Calculated properties

PBEsol run on CmPd2 (space group Fd-3m) (remark: not the ground state) finished: N(E) within ~0.2 eV of EF = 0.421 states/eV per atom, VRH shear modulus G = 48.57 GPa, modulus of elasticity (Hill average) = 130.3 GPa, c11 = 179.4 GPa, c12 = 116.3 GPa, c44 = 64.90 GPa
HSE06 run on WZrS2Se2 (space group P3m1), +1.6% biaxial strain in the (0001) plane finished: N(E) within ~0.2 eV of EF = 0.220 states/eV per atom
LDA run on ZrHf3N4 (space group I4/mmm) finished: N(E) within ~0.2 eV of EF = 0.306 states/eV per atom
HSEsol run on Ga2PdRuTi2 (space group P-6m2), under 12 GPa finished: N(E) within ~0.2 eV of EF = 0.422 states/eV per atom
vdW-DF3-opt2 run on Co3MoSi4 (space group R3) finished: N(E) within ~0.2 eV of EF = 0.730 states/eV per atom
PBEsol run on Zn2RuZr (space group P4/mmm), using the ZrRuAu2 cell parameters finished: N(E) within ~0.2 eV of EF = 0.679 states/eV per atom, direction-averaged ωp = 5.544 eV, free-carrier plasma energy in the ab plane = 5.933 eV, c-axis unscreened plasma energy = 4.670 eV, orientation-averaged ρλ product = 8.997 10⁻¹⁶ Ω m², resistivity–mean free path product in the basal plane = 7.880 10⁻¹⁶ Ω m²
HSE12s run on NiGe (space group P213) finished: N(E) within ~0.2 eV of EF = 0.203 states/eV per atom
r2SCAN run on Cs2RbWBr6 (space group Fm-3m) finished: N(E) within ~0.2 eV of EF = 1.413 states/eV per atom
r²SCAN+D3(BJ) run on MgRh5 (space group P-62m), +2% biaxial strain in the (0001) plane, other dimensions held finished: N(E) within ~0.2 eV of EF = 1.188 states/eV per atom, ΔE vs. the undeformed cell = 16.92 meV per atom, average in-plane stress (tensile positive) = 9.075 GPa
PBEsol run on Ag2Ni3La (space group Cmmm), using the LaNi3Cu2 cell parameters finished: N(E) within ~0.2 eV of EF = 0.544 states/eV per atom, direction-averaged ωp = 3.863 eV, orientation-averaged ρλ product = 13.93 10⁻¹⁶ Ω m²
rev-vdW-DF2 run on WS2 (space group P63mc) finished: N(E) within ~0.2 eV of EF = 0.369 states/eV per atom
LDA run on GaTi3C (space group Cmcm), under uniaxial strain of -1.6% in the [001] direction finished: N(E) within ~0.2 eV of EF = 0.712 states/eV per atom
MS-B86bl run on KSe8 (space group I-4m2) finished: N(E) within ~0.2 eV of EF = 0.592 states/eV per atom
r²SCAN+SOC run on Ni2In-type CoMnGe finished: N(E) within ~0.2 eV of EF = 0.396 states/eV per atom, largest atomic spin magnetic moment = 3.604 μ_B, magnitude of the largest atomic orbital magnetic moment = 0.024 μ_B [lab value: ordered moment 2.4 μB (hexagonal Ni2In-type, for Mn, NMR)]
rev-vdW-DF2 run on Al2Sc6O (space group Fm-3m) finished: N(E) within ~0.2 eV of EF = 1.007 states/eV per atom
LDA run on Al4NAs2Bi (space group I-4) finished: N(E) within ~0.2 eV of EF = 0.110 states/eV per atom